Simulation summary

At the MACE-MPA-0 (machine-learned potential) level, copper(I) gallium oxide (R3m, No. 160) (-3% biaxial strain in the (0001) plane) shows an atomic volume of 12.4 A^3/atom. Experimentally, unstrained CuGaO2 (R-3m) has a volume of 11.32 Å³/atom (diffraction).
At the PBE level, ordered Ga0.5Al0.5Sb (P-4m2, No. 115) shows a hole eff. mass (directional harmonic avg.) of 0.098 m0.